We ran r²SCAN on CuAu-ordered Ga2AsSb in P-4m2 (+3% biaxial strain in the (001) plane) and found that its lowest optical phonon frequency at Γ (imaginary shown as negative) is 75.99 cm-1.
We ran AM05 on SrCd2S3 in Cmmm and found that its formation energy per atom is -0.9 eV per atom.
In the lab, CuF2 (P21/c) shows an ordered moment of 0.75 μB (for Cu, at 1.9 K, by neutron diffraction, on a powder). When CuF2 in P42/mnm is calculated with GGA-PBE, the density of electronic states g(E) within roughly 0.2 eV on either side of the Fermi level is 0.434 states/eV per atom, the spin polarization near EF is -98.17 % and the maximum site-projected spin moment is 0.741 Bohr magnetons.
When Sr2ZrNbO6 in P4/mmm (pressurized to 8 GPa) is calculated with revPBE, the average volume per atom is 14 Å³ per atom.
Measurements on SrSnO3 (Pnma) find a volume of 13.07 Å³/atom (diffraction). We ran r²SCAN on SrSnO3 in Imma and found that its average volume per atom is 13 Å³ per atom.
When CoCO3 in R-3c (spins alternating (0001) planes) is calculated with WC, the net magnetic moment μ is 0.0 Bohr magnetons per atom.
We ran rev-vdW-DF2 on PtSeTe in P3m1 ((10-10) in-plane biaxial strain of -3.6%) and found that its density of electronic states g(E) within roughly 0.2 eV on either side of the Fermi level is 0.348 states/eV per atom, its E_strain is 22.40 meV atom⁻¹ and its mean biaxial stress (tension positive) is -4.645 GPa.
When a nanosheet of SbAsN2 (both in-plane lattice constants changed by +0.75%) is calculated with GGA-PBE, the average distance from each atom to its closest neighbor is 1.958 Å, the thickness between the outermost atoms is 2.467 Å, the min. As–1NN distance is 1.904 Å and the longest As bond length in the first coordination shell is 1.948 Å.
We ran GFN1-xTB (tight binding) on ordered Sn0.0625Si0.4375Ge0.5 in Cm ((100) biaxial strain, ε∥ = +2.4%, ε⊥ = 0) and found that its theoretical electronic band gap is 0.4 eV.
We ran PET-OMat-S (machine-learned potential) on RhRu2Ni in P3m1 and found that its average volume per atom is 13 Å³ per atom.
When ordered In0.75Al0.25As in Pmmm is calculated with rSCAN (remark: doubtful: it includes the strain energy of another functional's geometry), the formation energy per atom is 0.1 eV per atom.
When a nanosheet of TaSSe (both in-plane lattice constants changed by +4%) is calculated with r²SCAN, the density of electronic states g(E) within roughly 0.2 eV on either side of the Fermi level is 0.872 states/eV per atom, the E_strain is 48.19 meV atom⁻¹ and the mean in-plane 2D stress (positive = tensile) is 5.298 N/m.
When NiCuAl3 in P3m1 (shear strain of +1.2% between the [1-100] and [0001] directions) is calculated with EAM (force field), the E_strain is 0.132 meV atom⁻¹ and the shear stress τ is 0.222 GPa.
As measured, Na2O (Fm-3m) has a volume of 14.25 Å³/atom (diffraction). We ran PET-OMAD-S (machine-learned potential) on Na2O in Pn-3m and found that its average volume per atom is 21 Å³ per atom.
When Cd3SnTe4 in P4/mmm is calculated with revPBE, the density of electronic states g(E) within roughly 0.2 eV on either side of the Fermi level is 0.256 states/eV per atom.
When SrHfCu10 in P6/mmm is calculated with GGA-PBEsol, the formation energy per atom is 0.0 eV per atom.
We ran r2SCAN+D3(BJ) on 3R-WS2 in R3m and found that its effective mass of electrons is 0.56 m_0.
Measurements on unstrained TiSe2 (1T, normal state (1x1x1), P-3m1) find a band gap of 0.08 eV (300 K, ARPES). When 1T-TiSe2 in P-3m1 ((0001) in-plane biaxial strain of -1%) is calculated with rev-vdW-DF2, the theoretical electronic band gap is 0.0 eV.
We ran LDA on Li2NiIn in F-43m ((111) in-plane biaxial strain of +2.4%) and found that its density of electronic states g(E) within roughly 0.2 eV on either side of the Fermi level is 0.459 states/eV per atom, its average Fermi velocity is 6.799 10⁵ m/s, its E_strain is 8.325 meV atom⁻¹ and its mean biaxial stress (tension positive) is 3.715 GPa.
When YAgCr2O6 in Pmn21 is calculated with r²SCAN, the maximum site-projected spin moment is 2.550 Bohr magnetons.
When HfSnO4 in P-4m2 is calculated with GGA-PBEsol (remark: doubtful: it includes the strain energy of another functional's geometry), the formation energy per atom is -2.7 eV per atom.
When ordered Mg0.5Cd0.5In0.5Ga1.5O4 in R3m is calculated with SevenNet-l3i5 (machine-learned potential), the lowest optical phonon frequency at Γ (imaginary shown as negative) is 97.62 cm-1.
We ran GGA-PBEsol on ordered Cd0.75Hg0.25Te in Cm ((010) in-plane biaxial strain of -1%) and found that its a is 16.85 Å, its cell length b is 4.642 Å, its unit-cell parameter c is 7.863 Å, its theoretical density is 6.397 g/cm³, its average distance from each atom to its closest neighbor is 2.801 Å and its min. Te–1NN distance is 2.798 Å.
When wurtzite CdSe (ε_[0001] = -1%, uniaxial) is calculated with PET-OMat-S+D3(BJ) (machine-learned potential), the lowest optical phonon frequency at Γ (imaginary shown as negative) is 30.66 cm-1.
We ran WC on Mn2CoNi in Pmmm ((100) in-plane biaxial strain of +0.75%) and found that its density of electronic states g(E) within roughly 0.4 eV on either side of the Fermi level is 1.310 states/eV per atom, its spin polarization near EF is -5.81 % and its maximum site-projected spin moment is 2.493 Bohr magnetons.
When CuHFCl in R3m ((0001) in-plane biaxial strain of +2%) is calculated with B3LYP, the theoretical electronic band gap is 3.1 eV.
When ordered Sn0.25Ge0.75O2 in R-3 is calculated with TPSS (remark: doubtful: it includes the strain energy of another functional's geometry), the formation energy per atom is -1.6 eV per atom.
We ran r²SCAN on Ge5C7 in Cm (pressurized to 4 GPa) and found that its longest C bond length in the first coordination shell is 2.188 Å and its (V − V0)/V0 is -4.016 %.
We ran MACE-MPA-0 (machine-learned potential) on NbV in Pm-3m and found that its average volume per atom is 16 Å³ per atom.
When SiGe7 in P-43m is calculated with GFN1-xTB (tight binding) (remark: without LO-TO splitting), the highest Γ-point phonon frequency is 305 cm-1.
We ran GLLB-SC on GeSi3C4 in P3m1 (-0.75% uniaxial strain along [0001]) and found that its harmonic mean of the directional hole effective masses is 0.722 m_0.
When AlB7N8 in Imm2 (at 2 GPa) is calculated with LDA, the theoretical minimum direct band gap is 2.885 eV.